When BaSr2TiWO8 (R3m) is calculated with PBEsol, the volume is 16 Å³/atom.
When antiperovskite Mn3PdN (Pm-3m) is calculated with SevenNet-l3i5 (machine-learned potential) (remark: not the ground state), the volume is 12 Å³/atom. Experiment gives it a volume of 12.60 Å³/atom (diffraction).
We ran PBEsol on Pb2ZrTiO6 (I4mm) ((001)-plane biaxial strain: -2.4%) and found that its volume is 13 Å³/atom.
We ran MACE-MPA-0 (machine-learned potential) on Ti4MoN5 (R-3m) and found that its volume is 10 Å³/atom.
When HfTaTi2Si4 (Pmmm) is calculated with LAK, the volume is 16 Å³/atom.
When Sr4CrO6 (C2/c) is calculated with PBE+U, the volume is 15 Å³/atom.
When FePtNi6 (Fm-3m) is calculated with PET-OMat-S (machine-learned potential), the volume is 12 Å³/atom.
We ran SevenNet-0 (machine-learned potential) on BaSnTi2O6 (P4/mmm) and found that its volume is 13 Å³/atom.
We ran GFN1-xTB (tight binding) on wurtzite Si0.5Ge0.5 ((10-10)-plane biaxial strain: +1.6%) and found that its volume is 24 Å³/atom.
When KBiTi2O6 (Pmm2) is calculated with PBEsol, the volume is 13 Å³/atom.
When SnMgO2 (Pm) (P = 16 GPa) is calculated with MACE-MPA-0+D3(BJ) (machine-learned potential), the volume is 13 Å³/atom.
We ran LDA on Ga2S3 (Imm2) and found that its volume is 20 Å³/atom. When Ga2S3 (Cc) is measured, the volume is 21.34 Å³/atom (294 K, diffraction).
When KBiO2 (R-3m) (P = 10 GPa) is calculated with PET-MAD-S 1.6 (machine-learned potential), the volume is 16 Å³/atom. In the lab, KBiO2 (C2/c) at ambient pressure shows a volume of 18.92 Å³/atom (diffraction).
We ran PBE on Ti3N2O3 (Cm) ((010)-plane biaxial strain: +1%) and found that its volume is 12 Å³/atom.
When Hf3Nb3C2N4 (C2/m) is calculated with PET-OMat-S (machine-learned potential), the volume is 12 Å³/atom.
We ran PET-OMAD-S (machine-learned potential) on Sn4SeTe3 (R-3m) and found that its volume is 30 Å³/atom.